DFT results

1. Co₂TiGa in #225: r2SCAN+D3 volume per atom 12.1 A^3/atom [experiment: volume = 12.50 Å³/atom (diffraction)]
2. spinel CoCr2O4 in Fd-3m: RPBE volume per atom 10.8 A^3/atom [experiment: volume = 10.34 Å³/atom (diffraction)]
3. AlB2-type vanadium diboride in #191: r2SCAN+D4 elastic tensor component C33 529 GPa, elastic tensor component C44 245 GPa, elastic tensor component C66 306 GPa
4. Heusler Pd₂HfIn: HSEsol net magnetic moment μ 0.00 μ_B/atom
5. lanthanum calcium oxyborate in #8: rev-vdW-DF2 unit-cell edge length a 8.142 Å, b-axis length 16.076 Å, c 3.621 Å, β angle 101.33 deg [experiment: a = 8.168, b = 16.081, c = 3.63 Å (X-ray diffraction, on the paper's own axes)]
6. BaMn₂P₂ in #139: r2SCANh local spin moment on Mn 4.00 μ_B [experiment: ordered moment = 4.2 μB (ThCr2Si2-type tetragonal, powder, for Mn, neutron diffraction)]
7. Cu2ZnGeSe4 in I-4: r2SCAN+rVV10 unit-cell edge length a 5.573 Å, c 11.058 Å [experiment: a = 5.61 Å (X-ray diffraction)]
8. chalcopyrite magnesium silicon phosphide in #122: r2SCAN volume per atom 20.8 A^3/atom [experiment: volume = 20.65 Å³/atom (diffraction)]
9. A15 triniobium aluminide in #223: PBE volume per atom 17.6 A^3/atom
10. InNbO4 in P2/c: SCAN unit-cell edge length a 4.850 Å, b-axis length 5.789 Å, c 5.144 Å, β angle 90.98 deg [experiment: a = 4.836, b = 5.771, c = 5.144 Å (powder X-ray diffraction, on the paper's own axes)]
11. Ca₃Fe₂Si₃O₁₂ in #230: vdW-DF2 K_0 131 GPa [experiment: bulk modulus = 159 GPa (garnet, 300 K, natural sample, K' fixed at 4, high-pressure compression)]
12. Cs₂PdSe₈ in #142, geometry: r2SCAN-rVV10: r2SCAN+rVV10 with independent particles and HSE06's gap, where absorption reaches 1 per μm theoretical opt. band gap 2.35 eV
13. antimonselite (antimony selenide): PBEsol formation enthalpy -0.26 eV per atom [experiment: formation enthalpy = -127.9 kJ/mol, or -0.2651 eV/atom (powder, 298.15 K, direct-synthesis block calorimetry)]
14. AlB2-type yttrium diboride: PBE+D3 volume per atom 11.8 A^3/atom [experiment: volume = 11.98 Å³/atom (diffraction)]
15. δ-CsPbI3 in Pnma: HSE06 formation enthalpy -1.15 eV per atom [experiment: formation enthalpy = -538.9 kJ/mol (solution calorimetry in DMSO)]
16. cubic perovskite barium zirconate: revPBE (remark: without LO-TO splitting) highest Γ-point phonon frequency 453 1/cm [experiment: highest zone-centre phonon = 520 cm⁻¹ (cubic perovskite, ceramic, IR spectroscopy)]